Calculated properties

According to DFT (r2SCAN), B₂CoFe₃Mn₂ [Amm2] has a volume of 10 Å³/atom.
According to r²SCAN+U+rVV10, MnBr [C2/m] has a volume of 26 Å³/atom.
At the r²SCAN+rVV10 level, BaCl₆Th [P6̄] shows a volume of 28 Å³/atom.
At the DFT (r2SCAN) level, KLiTe [P4/nmm] shows a volume of 30 Å³/atom. Measurements on it find a volume of 30.12 Å³/atom (diffraction).
According to DFT (r2SCAN), BaMg4GeSb2 [R-3m] has a volume of 28 Å³/atom.
At the DFT (r2SCAN) level, Ca2Fe3O3S2 [P4/mmm] shows a volume of 14 Å³/atom.
According to DFT (r2SCAN), MgIr2O6 [P42/mnm] has a volume of 11 Å³/atom.
According to r²SCAN+U, CuF₇FeRb [P2₁/c] has a volume of 14 Å³/atom.
At the DFT (r2SCAN) level, EuGaO2Cl [C2/m] shows a volume of 17 Å³/atom.
At the DFT (r2SCAN) level, AgAs₂Sm [Pnma] shows a volume of 21 Å³/atom.
According to DFT (PBE), BS₃Sm [Pna2₁] has a volume of 20 Å³/atom. As measured, it has a volume of 19.53 Å³/atom (298 K, diffraction).
According to DFT (PBE), PbSe [P4/nmm] has a volume of 30 Å³/atom. As measured, PbSe (Fm-3m) has a volume of 28.45 Å³/atom (120 K, diffraction).
At the DFT (r2SCAN) level, CdF₆Pb₂ [P31c] shows a volume of 15 Å³/atom.
At the DFT (r2SCAN) level, BaPd2Zn2 [I4/mmm] shows a volume of 21 Å³/atom.
According to DFT (PBE), Pt2Si [P-62m] has a volume of 15 Å³/atom. Experiment gives Pt2Si (I4/mmm) a volume of 15.49 Å³/atom (diffraction).
According to r²SCAN+rVV10, Ag₃Ba₂LiS₄ [P4̄m2] has a volume of 22 Å³/atom.
According to DFT (PBE), CsO₆PU [P4/nmm] has a volume of 21 Å³/atom.
At the hybrid DFT (HSE06) level, Tl2Hf2O5 [C2/m] shows a volume of 20 Å³/atom.
At the DFT (r2SCAN) level, O₉Rb₂Zr₄ [R3̄m] shows a volume of 16 Å³/atom.
At the DFT (r2SCAN) level, BrCY₂ [I4₁/amd] shows a volume of 21 Å³/atom.
At the r²SCAN+rVV10 level, AsK₂Mg₂P [P4/nmm] shows a volume of 25 Å³/atom.
At the DFT (r2SCAN) level, C₆CuFeK₂N₆ [P1̄] shows a volume of 16 Å³/atom. When it is measured, the volume is 15.84 Å³/atom (diffraction).
According to r²SCAN+rVV10, O₄Pb₂Sn [Pbam] has a volume of 17 Å³/atom.
At the DFT (r2SCAN) level, FeK₂N₂ [I4/mmm] shows a volume of 22 Å³/atom.
According to r²SCAN+D4, HP-Bi₂O₃ has a volume of 16 Å³/atom. As measured, Bi2O3 (P-421c) has a volume of 16.91 Å³/atom (diffraction).
At the DFT (r2SCAN) level, Ga₃Y [Pm3̄m] shows a volume of 19 Å³/atom.
At the DFT (r2SCAN) level, Eu₂C₆HS [R3m] shows a volume of 13 Å³/atom.
At the DFT (r2SCAN) level, Fe₃Pt [Fm3̄m] shows a volume of 13 Å³/atom. In the lab, Fe3Pt (Pm-3m) shows a volume of 14.49 Å³/atom (diffraction).
According to DFT (r2SCAN), F₆LiLuRb₂ [Fm3̄m] has a volume of 15 Å³/atom.
According to DFT (PBE), Cl₆NbTl [C2/c] has a volume of 33 Å³/atom.
According to DFT (r2SCAN), NiMnSe2 [R3m] has a volume of 22 Å³/atom.
At the r²SCAN+rVV10 level, Bi₂O₂Se [P3̄m1] shows a volume of 19 Å³/atom. In experiments on Bi2O2Se (I4/mmm), the volume is 18.49 Å³/atom (diffraction).